## TaW2 (space group Fmmm), -1.2% uniaxial strain along [001]
DFT-PBEsol results
unit-cell edge length a: 3.191 Å
unit-cell edge length b: 4.563 Å
c lattice constant: 13.34 Å
mass per unit volume: 18.77 g/cm³
average nearest-neighbor distance: 2.712 Å
d_min(W–first shell): 2.687 Å

## VMoSe₄, sheet
DFT-PBE results
unit-cell edge length a: 3.310 Å
unit-cell edge length b: 5.780 Å
average nearest-neighbor distance: 2.511 Å
thickness d from the bottommost to the topmost atom: 3.299 Å

## Ba₂TiSnO₆ (space group P4/mmm), under an applied pressure of 5 GPa
DFT-PBEsol results
unit-cell edge length a: 4.023 Å
c lattice constant: 8.006 Å
mass per unit volume: 6.886 g/cm³
average nearest-neighbor distance: 2.142 Å
d_min(Ti–first shell): 1.923 Å
d_max from Ti to its first coordination shell: 2.011 Å

## RuWO₅ (space group Amm2)
DFT-PBEsol results
unit-cell edge length a: 3.727 Å
unit-cell edge length b: 3.904 Å
c lattice constant: 12.28 Å
mass per unit volume: 6.783 g/cm³
average nearest-neighbor distance: 1.877 Å
d_min(O–first shell): 1.788 Å

## DyTiFe₁₁ (space group Imm2)
DFT-PBE results
unit-cell edge length a: 4.710 Å
unit-cell edge length b: 8.423 Å
c lattice constant: 8.501 Å

## orthorhombic germanium monosulfide, +3% biaxial strain parallel to (100)
rev-vdW-DF2 results
unit-cell edge length a: 10.42 Å
unit-cell edge length b: 3.782 Å
c lattice constant: 4.436 Å
mass per unit volume: 3.977 g/cm³
average nearest-neighbor distance: 2.446 Å
d_min(S–first shell): 2.446 Å
lab value: GeS (Pnma): a = 10.481, b = 3.646, c = 4.299 Å (diffraction, on the paper's own axes); unstrained GeS (orthorhombic, Pnma): density 4.24 g/cm³

## HoNi2Al3 (space group P6/mmm)
DFT-PBE results
unit-cell edge length a: 8.990 Å
c lattice constant: 4.061 Å
lab value: a = 9.02, c = 4.052 Å (HoNi2.6Ga2.4 type)

## NaLaTi2O6 (space group Fm-3m), at 3 GPa
DFT-r2SCAN results
unit-cell edge length a: 7.712 Å
mass per unit volume: 5.121 g/cm³
average nearest-neighbor distance: 2.088 Å
d_min(O–first shell): 1.928 Å
d_max from O to its first coordination shell: 1.928 Å
volumetric strain: -1.462 %

## V₂Fe₃C₂ (space group C2/c)
DFT-PBE results
unit-cell edge length a: 11.72 Å
unit-cell edge length b: 4.435 Å
c lattice constant: 5.157 Å
conventional unit cell angle β: 97.50 deg

## VSiC₂ (space group P3m1), +0.8% biaxial strain parallel to (0001)
DFT-PBEsol results
unit-cell edge length a: 3.132 Å
c lattice constant: 10.28 Å
mass per unit volume: 3.920 g/cm³
average nearest-neighbor distance: 1.902 Å
d_min(V–first shell): 1.919 Å
d_max from V to its first coordination shell: 2.002 Å

## WGeSi (space group Cm)
DFT-r2SCAN results
unit-cell edge length a: 8.626 Å
unit-cell edge length b: 3.268 Å
c lattice constant: 12.66 Å
mass per unit volume: 11.06 g/cm³
average nearest-neighbor distance: 2.614 Å
conventional unit cell angle β: 106.8 deg

## ZrTi₃O₈ (space group P4̄m2), -2.4% biaxial strain parallel to (110)
DFT-r2SCAN results
unit-cell edge length a: 3.850 Å
c lattice constant: 9.656 Å
mass per unit volume: 4.215 g/cm³
average nearest-neighbor distance: 1.959 Å
d_min(Ti–first shell): 1.944 Å
d_max from Ti to its first coordination shell: 1.971 Å

## Hf₂PtNiSn₂ (space group R3m)
DFT-PBEsol results
unit-cell edge length a: 4.368 Å
c lattice constant: 21.39 Å
mass per unit volume: 11.95 g/cm³
average nearest-neighbor distance: 2.631 Å
d_min(Pt–first shell): 2.692 Å
d_max from Pt to its first coordination shell: 2.744 Å

## L12 VPt₃
DFT-PBEsol results
unit-cell edge length a: 3.868 Å
mass per unit volume: 18.25 g/cm³
average nearest-neighbor distance: 2.735 Å
lab value: a = 3.87 Å (diffraction)

## NbZr₂O₆ (space group I4/mmm), +1.2% biaxial strain parallel to (110)
DFT-PBEsol results
unit-cell edge length a: 3.574 Å
c lattice constant: 15.18 Å
mass per unit volume: 6.362 g/cm³
average nearest-neighbor distance: 2.181 Å
d_min(Zr–first shell): 2.198 Å
d_max from Zr to its first coordination shell: 2.203 Å

## Al4AsSb3 (space group I-42m), -1.2% biaxial strain in the (001) plane
DFT-PBEsol results
unit-cell edge length a: 5.975 Å
c lattice constant: 12.22 Å
mass per unit volume: 4.173 g/cm³
average nearest-neighbor distance: 2.544 Å
d_min(Al–first shell): 2.479 Å
d_max from Al to its first coordination shell: 2.668 Å